hexagonal VNiSi [#194] by PBEsol → resistivity times mean free path, ρλ (mean over directions) 12.16 10⁻¹⁶ Ω m², resistivity times mean free path, ρλ (in the basal plane) 12.48 10⁻¹⁶ Ω m², resistivity times mean free path, ρλ (along c) 11.55 10⁻¹⁶ Ω m², Poisson's ratio (Hill average) 0.308, longitudinal speed of sound in a polycrystal 7.313 km/s, transverse speed of sound in a polycrystal 3.851 km/s
tetragonal HfZnGa2 [#123] by PBEsol → resistivity times mean free path, ρλ (mean over directions) 12.37 10⁻¹⁶ Ω m², resistivity times mean free path, ρλ (in the basal plane) 12.50 10⁻¹⁶ Ω m², resistivity times mean free path, ρλ (along c) 12.11 10⁻¹⁶ Ω m², Poisson's ratio (Hill average) 0.251, longitudinal speed of sound in a polycrystal 4.563 km/s, transverse speed of sound in a polycrystal 2.631 km/s
rhombohedral ZrTiAs2 [#166] by PBEsol → resistivity times mean free path, ρλ (mean over directions) 11.50 10⁻¹⁶ Ω m², resistivity times mean free path, ρλ (in the basal plane) 11.55 10⁻¹⁶ Ω m², resistivity times mean free path, ρλ (along c) 11.39 10⁻¹⁶ Ω m², Poisson's ratio (Hill average) 0.277, longitudinal speed of sound in a polycrystal 5.736 km/s, transverse speed of sound in a polycrystal 3.184 km/s
TiV3 [P4/mmm] by PBEsol → resistivity times mean free path, ρλ (mean over directions) 3.718 10⁻¹⁶ Ω m², resistivity times mean free path, ρλ (in the basal plane) 3.786 10⁻¹⁶ Ω m², resistivity times mean free path, ρλ (along c) 3.589 10⁻¹⁶ Ω m², Poisson's ratio (Hill average) 0.413, longitudinal speed of sound in a polycrystal 5.918 km/s, transverse speed of sound in a polycrystal 2.274 km/s
tetragonal MoPtNi2 [#119] by PBEsol → resistivity times mean free path, ρλ (mean over directions) 9.763 10⁻¹⁶ Ω m², resistivity times mean free path, ρλ (in the basal plane) 7.795 10⁻¹⁶ Ω m², resistivity times mean free path, ρλ (along c) 19.72 10⁻¹⁶ Ω m², Poisson's ratio (Hill average) 0.325, longitudinal speed of sound in a polycrystal 5.610 km/s, transverse speed of sound in a polycrystal 2.856 km/s
SrAgSb [P-6m2] by PBEsol → resistivity times mean free path, ρλ (mean over directions) 64.21 10⁻¹⁶ Ω m², resistivity times mean free path, ρλ (in the basal plane) 59.28 10⁻¹⁶ Ω m², resistivity times mean free path, ρλ (along c) 77.05 10⁻¹⁶ Ω m², Poisson's ratio (Hill average) 0.273, longitudinal speed of sound in a polycrystal 3.660 km/s, transverse speed of sound in a polycrystal 2.046 km/s [lab value: SrAgSb (P63/mmc): longitudinal speed of sound = 3.803 km/s (polycrystal, 295 K, ultrasonic pulse), transverse speed of sound = 2.236 km/s (polycrystal, 295 K, ultrasonic pulse)]
rhombohedral MgSc2C [#166] by PBEsol → resistivity times mean free path, ρλ (mean over directions) 16.68 10⁻¹⁶ Ω m², resistivity times mean free path, ρλ (in the basal plane) 11.55 10⁻¹⁶ Ω m², resistivity times mean free path, ρλ (along c) 147.7 10⁻¹⁶ Ω m², Poisson's ratio (Hill average) 0.249, longitudinal speed of sound in a polycrystal 6.523 km/s, transverse speed of sound in a polycrystal 3.769 km/s
Pt2CuB [P-3m1] by r2SCAN → resistivity times mean free path, ρλ (mean over directions) 15.60 10⁻¹⁶ Ω m², resistivity times mean free path, ρλ (in the basal plane) 18.95 10⁻¹⁶ Ω m², resistivity times mean free path, ρλ (along c) 11.53 10⁻¹⁶ Ω m², Poisson's ratio (Hill average) 0.402, longitudinal speed of sound in a polycrystal 4.110 km/s, transverse speed of sound in a polycrystal 1.662 km/s
CuGaAl [P4/nmm] by PBEsol → resistivity times mean free path, ρλ (mean over directions) 9.279 10⁻¹⁶ Ω m², resistivity times mean free path, ρλ (in the basal plane) 8.964 10⁻¹⁶ Ω m², resistivity times mean free path, ρλ (along c) 9.981 10⁻¹⁶ Ω m², energy relative to the F-43m structure 9.77 meV/atom, Poisson's ratio (Hill average) 0.284, longitudinal speed of sound in a polycrystal 5.390 km/s
tetragonal TaNbMoRh [#99] by PBEsol → resistivity times mean free path, ρλ (mean over directions) 9.256 10⁻¹⁶ Ω m², resistivity times mean free path, ρλ (in the basal plane) 8.999 10⁻¹⁶ Ω m², resistivity times mean free path, ρλ (along c) 9.818 10⁻¹⁶ Ω m², Poisson's ratio (Hill average) 0.347, longitudinal speed of sound in a polycrystal 5.351 km/s, transverse speed of sound in a polycrystal 2.588 km/s
cubic SrLaAgIn [#216] by PBEsol (remark: doubtful) → resistivity times mean free path, ρλ (mean over directions) 15.87 10⁻¹⁶ Ω m²
tetragonal BaCuTe2 [#119] by PBEsol → resistivity times mean free path, ρλ (mean over directions) 24.27 10⁻¹⁶ Ω m², resistivity times mean free path, ρλ (in the basal plane) 35.26 10⁻¹⁶ Ω m², resistivity times mean free path, ρλ (along c) 14.95 10⁻¹⁶ Ω m², Poisson's ratio (Hill average) 0.304, longitudinal speed of sound in a polycrystal 3.458 km/s, transverse speed of sound in a polycrystal 1.834 km/s
rhombohedral YNiGe2 [#166] by PBEsol → resistivity times mean free path, ρλ (mean over directions) 17.05 10⁻¹⁶ Ω m², resistivity times mean free path, ρλ (in the basal plane) 17.59 10⁻¹⁶ Ω m², resistivity times mean free path, ρλ (along c) 16.07 10⁻¹⁶ Ω m², Poisson's ratio (Hill average) 0.303, longitudinal speed of sound in a polycrystal 5.065 km/s, transverse speed of sound in a polycrystal 2.692 km/s
tetragonal MgPtNiZn [#119] by PBEsol → resistivity times mean free path, ρλ (mean over directions) 10.39 10⁻¹⁶ Ω m², resistivity times mean free path, ρλ (in the basal plane) 12.85 10⁻¹⁶ Ω m², resistivity times mean free path, ρλ (along c) 7.510 10⁻¹⁶ Ω m², Poisson's ratio (Hill average) 0.324, longitudinal speed of sound in a polycrystal 4.661 km/s, transverse speed of sound in a polycrystal 2.379 km/s
tetragonal Zr2TiRh [#123] by PBEsol → resistivity times mean free path, ρλ (mean over directions) 8.705 10⁻¹⁶ Ω m², resistivity times mean free path, ρλ (in the basal plane) 8.065 10⁻¹⁶ Ω m², resistivity times mean free path, ρλ (along c) 10.35 10⁻¹⁶ Ω m², Poisson's ratio (Hill average) 0.350, longitudinal speed of sound in a polycrystal 5.083 km/s, transverse speed of sound in a polycrystal 2.443 km/s
rhombohedral BaAuZnIn [#160] by PBEsol → resistivity times mean free path, ρλ (mean over directions) 16.54 10⁻¹⁶ Ω m², resistivity times mean free path, ρλ (in the basal plane) 14.86 10⁻¹⁶ Ω m², resistivity times mean free path, ρλ (along c) 21.39 10⁻¹⁶ Ω m², Poisson's ratio (Hill average) 0.328, longitudinal speed of sound in a polycrystal 3.044 km/s, transverse speed of sound in a polycrystal 1.539 km/s
Ti3Rh2Pd [P4/mmm] by r2SCAN → resistivity times mean free path, ρλ (mean over directions) 11.24 10⁻¹⁶ Ω m², resistivity times mean free path, ρλ (in the basal plane) 9.718 10⁻¹⁶ Ω m², resistivity times mean free path, ρλ (along c) 16.39 10⁻¹⁶ Ω m²
tetragonal HfZrMoPd [#99] by PBEsol → resistivity times mean free path, ρλ (mean over directions) 12.64 10⁻¹⁶ Ω m², resistivity times mean free path, ρλ (in the basal plane) 11.30 10⁻¹⁶ Ω m², resistivity times mean free path, ρλ (along c) 16.53 10⁻¹⁶ Ω m², Poisson's ratio (Hill average) 0.343, longitudinal speed of sound in a polycrystal 4.668 km/s, transverse speed of sound in a polycrystal 2.280 km/s
Zr2MoIn [P4/mmm] by PBEsol → resistivity times mean free path, ρλ (mean over directions) 14.23 10⁻¹⁶ Ω m², resistivity times mean free path, ρλ (in the basal plane) 12.85 10⁻¹⁶ Ω m², resistivity times mean free path, ρλ (along c) 18.14 10⁻¹⁶ Ω m², Poisson's ratio (Hill average) 0.335, longitudinal speed of sound in a polycrystal 4.798 km/s, transverse speed of sound in a polycrystal 2.391 km/s
tetragonal TiPd2Zn [#139] by PBEsol → resistivity times mean free path, ρλ (mean over directions) 39.94 10⁻¹⁶ Ω m², resistivity times mean free path, ρλ (in the basal plane) 45.46 10⁻¹⁶ Ω m², resistivity times mean free path, ρλ (along c) 32.14 10⁻¹⁶ Ω m², Poisson's ratio (Hill average) 0.338
trigonal Ge3C [#156], (10-10) in-plane biaxial strain of -2.4%, no out-of-plane cell relaxation by PBEsol (remark: doubtful) → resistivity times mean free path, ρλ (mean over directions) 24.92 10⁻¹⁶ Ω m²
hexagonal SrPdZn [#187] by PBEsol → resistivity times mean free path, ρλ (mean over directions) 14.80 10⁻¹⁶ Ω m², resistivity times mean free path, ρλ (in the basal plane) 12.80 10⁻¹⁶ Ω m², resistivity times mean free path, ρλ (along c) 21.55 10⁻¹⁶ Ω m², Poisson's ratio (Hill average) 0.330, longitudinal speed of sound in a polycrystal 3.673 km/s, transverse speed of sound in a polycrystal 1.851 km/s
tetragonal ZrInGa2 [#119] by PBEsol → resistivity times mean free path, ρλ (mean over directions) 16.36 10⁻¹⁶ Ω m², resistivity times mean free path, ρλ (in the basal plane) 15.77 10⁻¹⁶ Ω m², resistivity times mean free path, ρλ (along c) 17.68 10⁻¹⁶ Ω m², Poisson's ratio (Hill average) 0.226, longitudinal speed of sound in a polycrystal 4.996 km/s, transverse speed of sound in a polycrystal 2.972 km/s
tetragonal Ir2ZnGa [#123] by PBEsol → resistivity times mean free path, ρλ (mean over directions) 11.21 10⁻¹⁶ Ω m², resistivity times mean free path, ρλ (in the basal plane) 10.95 10⁻¹⁶ Ω m², resistivity times mean free path, ρλ (along c) 11.77 10⁻¹⁶ Ω m², Poisson's ratio (Hill average) 0.309, longitudinal speed of sound in a polycrystal 4.922 km/s, transverse speed of sound in a polycrystal 2.588 km/s